(110)-oriented chalcopyrite copper indium telluride surface, thickness t = 6.5 Å; DFT (PBEsol); electron affinity: 4.59 eV
rock-salt niobium carbide; DFT (PBE); volume: 11.3 Å³/atom; vs measured: volume = 11.16 Å³/atom (diffraction)
Al2AsSb (P3m1); PET-OMat-S (machine-learned potential); energy of formation: -0.27 eV/atom
In2SeS (P63mc), sheet, 3 layers; HSE06@PBE; calculated smallest direct gap: 1.594 eV
CaF2 (Pmc21), (010) surface, 8.3 Å film; PET-MAD-S 1.6 (machine-learned potential); surface energy: 0.81 J/m2; vs measured: CaF2 (Fm-3m): surface energy = 0.45 J/m² (298 K)
(001)-oriented C1 N4 Ti4 V1 surface (Immm, orthorhombic), thickness t = 14.9 Å; DFT (PBE); density of states within about 0.2 eV of the Fermi level: 0.404 states/eV per atom
Pt1 Se1 Te1 (P3m1, trigonal), 2D slab, 1L; optB88-vdW (remark: doubtful: it includes the strain energy of another functional's geometry); energy of formation: -0.17 eV/atom
α-bismuth selenide, 2D slab, number of layers: 2; PBE+D3; electron affinity: 5.07 eV
GeS, sheet; DFT-LDA; electron affinity: 3.47 eV
Si4 Sn1 (Cm, monoclinic), Al-on-Sn substitution (site 2 of 2), 1 out of 6; r2SCAN meta-GGA (remark: doubtful); net spin moment of the cell: 0.205 μB; largest spin moment on one atom: 0.017 μB
NiAl7 (P-6m2), (11-20) surface, 7.1 Å film; DFT (PBEsol) (remark: doubtful); density of states within about 0.2 eV of the Fermi level: 0.540 states/eV per atom
Fe3Co2Ni (Cmmm); DFT (PBE); volume: 11.5 Å³/atom
Pt3Al (I4/mcm), Sn substituting for Al, 1 in 8; DFT (PBE) (remark: doubtful: the average over energy may be far from the value at the Fermi level itself, and can even change the other way); density of states within about 0.4 eV of the Fermi level: 0.523 states/eV per atom
S2 Se1 Sn2 Te1 (P3m1, trigonal), Bi-on-Sn substitution (next to 3 Se and 3 Te), -0.75% biaxial strain in the (0001) plane (indexed on the ordered cell), 12.5% Bi doping; PBE+D3(BJ); lattice constant a: 3.764 Å; lattice constant c: 12.37 Å; mean distance from the doped site to its 6 nearest neighbours: 2.937 Å; change in volume per atom: 1.310 %
InTeI (P21/c), sheet, 1 layer; HSE06@PBE; calculated band gap: 2.01 eV
C1 Ge6 Si1 (P3m1, trigonal), P-on-Ge substitution (site 5 of 6), 1 out of 24; DFT (PBE); density of states within about 0.4 eV of the Fermi level: 0.147 states/eV per atom